HSE06+D3 gives tetragonal K3NaSn3Se8 (space group No. 125) a length of lattice vector a of 7.937 angstrom and a unit-cell parameter c of 13.524 angstrom.

HSEsol predicts that orthorhombic LiBH4 (space group No. 62) has a V/N of 8.3 Å^3/atom.

In the lab, Pt2Al3 (P-3m1) shows a = 4.207, c = 5.173 Å (Ni2Al3 type, powder XRD with LaB6 standard). r2SCANh predicts that trigonal Pt2Al3 (space group No. 164) has a length of lattice vector a of 4.213 angstrom and a unit-cell parameter c of 5.153 angstrom.

In experiments on HfN (Fm-3m), a = 4.52 Å (fcc). RPBE predicts that rock-salt HfN (space group Fm-3m) has a length of lattice vector a of 4.574 angstrom.

In experiments on IrSb3 (Im-3), the longitudinal speed of sound is 4675 m/s (skutterudite, 298 K, ultrasonic), the transverse speed of sound is 2717 m/s (skutterudite, 298 K, ultrasonic) and the Debye temperature is 303 K (skutterudite). revPBE gives IrSb3 (space group Im-3) a longitudinal wave velocity vl of 4.40 km s⁻¹, a speed of sound (shear) of 2.57 km s⁻¹ and a Debye temperature TD of 285 K.

HISS predicts that Pb2MnO4 (space group P-421c) (on the r2SCAN+U structure) has a calculated direct gap Eg^dir of 3.08 eV.

Measurements on MgAl2O4 (Fd-3m) find a volume of 9.45 Å³/atom (diffraction). PET-MAD (a learned potential that was trained on r2SCAN), at its own relaxed structure and not DFT's gives MgAl2O4 spinel a V/N of 9.4 Å^3/atom.

Measurements on SbTeI (phase not stated) find an optical gap of 1.28 eV (in the basal plane, light polarised E perpendicular to c). GGA-PBEsol gives monoclinic SbTeI (space group No. 12) a calculated band gap of 0.67 eV.

Experimentally, NaMgF3 (Pnma) has a bulk modulus of 75.7 GPa (perovskite, 298 K, adiabatic, Voigt-Reuss-Hill average). AFQMC, under hydrostatic pressure gives NaMgF3 (space group Pnma) (on the r2SCAN structure) (remark: in a supercell of 20 atoms, carried to the infinite crystal by the RPA) a bulk modulus B of 70 GPa.

Experiment gives YNiAl (P-62m) a = 7.039 Å (single crystal, single-crystal X-ray diffraction). vdW-DF3-opt2 predicts that YNiAl (space group P-62m) has a length of lattice vector a of 6.909 angstrom and a unit-cell parameter c of 3.894 angstrom.

vdW-DF3-opt2 predicts that hexagonal La2O3 has an isotropic modulus of rigidity of 44.0 GPa, a polycrystalline Young's modulus E of 118 GPa, a ν_iso of 0.338, a C11 of 210 GPa, a C12 of 126 GPa and a C13 of 84.5 GPa.

Measurements on RbCoF3 (Pm-3m) find an electronic permittivity of 2.18 (infrared reflectivity fit). RPBE predicts that RbCoF3 (space group Pm-3m) has a high-frequency dielectric constant of 2.89.

Experimentally, CoB (Pnma) has a = 5.25, b = 3.042, c = 3.956 Å (powder X-ray diffraction, on the paper's own axes). r2SCAN0 gives orthorhombic CoB (space group No. 62) a length of lattice vector a of 5.123 angstrom, a lattice constant b of 3.091 angstrom and a unit-cell parameter c of 3.899 angstrom.

Measurements on MnCO3 (R-3c) find a = 4.768, c = 15.635 Å (rhodochrosite, single crystal, X-ray diffraction). revPBE gives calcite-type MnCO3 a length of lattice vector a of 4.848 angstrom and a unit-cell parameter c of 16.151 angstrom.

Measurements on MgS (Fm-3m) find a static permittivity of 11 (rock salt). RPBE predicts that rock-salt MgS has a static k value of 17.6.

r2SCAN0 gives tetragonal HfAu2 (space group No. 139) a net magnetic moment μ of 0.10 μB per atom.